Calculated properties

mBEEF gives BaCa3O4 (Cmmm) a calculated band gap of 3.53 eV.
DFT-HSE06 gives Bi2VAsO8 (I-4) (on the lattice of Y2VAsO8) an onset of strong absorption (10 per μm) of 3.433 eV, a reflectance at 589 nm of 17.55 %, a refractive index at 589 nm of 2.442, an extinction coefficient at 589 nm of 0.000, a refractive index at 193 nm of 2.625 and an extinction coefficient at 193 nm of 0.986.
AM05 gives Cs4RbAuO2S (#123) a shear modulus (Hill average) of 9.37 GPa, a Young's modulus (Hill average) of 24.75 GPa, an elastic constant C11 of 40.43 GPa, an elastic constant C12 of 10.36 GPa and an elastic constant C13 of 13.02 GPa.
GW (G₀W₀@HSE06) predicts that ZrPtS4 (#10) (+1% uniaxial deformation along [001], cell otherwise fixed) has a calculated smallest direct gap of 2.169 eV.
DFT-r2SCAN predicts that CsRbCu2SbP (#164) has an energy of formation of -0.19 eV/atom.
DFT-PBEsol gives CoPt7 (#225) (ferromagnetic order) a density of states within about 0.4 eV of the Fermi level of 1.348 states/eV per atom, a spin polarisation near the Fermi level of -31.38 % and a largest spin moment on one atom of 2.071 μB.
RPA@r2SCAN predicts that Mo2Co2Al (#71) has an energy of formation of 0.10 eV/atom.
DFT-r2SCAN gives 2H-ZnSe (-1.5% uniaxial strain parallel to [11-20]) a calculated smallest direct gap of 1.870 eV. Measurements on unstrained ZnSe (wurtzite, P63mc) find a band gap of 2.8 eV.
GLLB-SC gives SrH2F4 (#70) (in the unit cell of CaH2F4) (remark: doubtful) a hole mass (harmonic mean over directions) of 3.374 m_e.
HSE06+D3 gives C4S6 (#14) ((010) biaxial strain, ε = -1%) a volume of 20.4 Å³/atom. Experiment gives unstrained C4S6 (P21/c) a volume of 19.62 Å³/atom (293 K, diffraction).
SG4 gives LuAu3As2 (#12) (P = 10 GPa) a density of states within about 0.4 eV of the Fermi level of 0.231 states/eV per atom.
BEEF-vdW gives C16 Al2Cu ((100) biaxial strain, ε_∥ = +2.4%, ε_⊥ = 0) a density of states within about 0.2 eV of the Fermi level of 0.353 states/eV per atom.
DFT-r2SCAN gives HfTaW2C4 (#12) ((001) biaxial strain, ε = -0.8%) a density of states within about 0.2 eV of the Fermi level of 0.195 states/eV per atom, an energy relative to the unstrained cell of 3.392 meV/atom and a mean in-plane stress, positive in tension of -6.117 GPa.
DFT-r2SCAN predicts that Ba3SSe2 (#71) (shear strain of +3% between the [001] and [100] directions) has a calculated band gap of 2.37 eV.
DFT-HSE06 predicts that CaTiF6 (#225) (remark: doubtful) has a hole mass (harmonic mean over directions) of 4.651 m_e.
DFT-HSE06 predicts that Tb2O3 (P-3m1) (+1% biaxial strain in the (0001) plane) has a largest spin moment on one atom of 5.887 μB.
evGW0@r2SCAN predicts that HfZr2TiO8 (#139) has a calculated band gap of 3.49 eV.
DFT (LDA) gives NiRuF6 (#149) a density of states within about 0.2 eV of the Fermi level of 0.593 states/eV per atom, a spin polarisation near the Fermi level of -98.82 % and a largest spin moment on one atom of 1.634 μB.
DFT-r2SCAN gives Cs2PbTe2 (#72) ((001) biaxial strain, ε = -1.2%) an energy relative to the unstrained cell of 1.410 meV/atom and a mean in-plane stress, positive in tension of -0.347 GPa.
PET-MAD-S 1.6 (machine-learned potential) gives Cd3MgSe4 (#160) an elastic constant C44 of 14.30 GPa, a Poisson's ratio (Hill average) of 0.349, a longitudinal speed of sound in a polycrystal of 3.750 km/s, a transverse speed of sound in a polycrystal of 1.806 km/s and an elastic Debye temperature of 198.6 K.
DFT (LDA) gives Ba5BiPO2 (#8) (remark: doubtful: it includes the strain energy of another functional's geometry) an energy of formation of -1.75 eV/atom.
HSE12s gives W3VCrN5 (#160) (P = 3 GPa) (remark: not the ground state) a calculated band gap of 0.00 eV.
DFT-r2SCAN predicts that a two-dimensional structure of CdI2 has an energy of formation of -0.86 eV/atom.
DFT-r2SCAN predicts that CaCdAl4Ge2 (#166) has a density of 3.970 g/cm³, a mean distance to the nearest neighbour of 2.654 Å, a lattice constant a of 4.272 Å, a lattice constant c of 32.22 Å and a mean distance from the Cd site to its 8 nearest neighbours of 2.666 Å.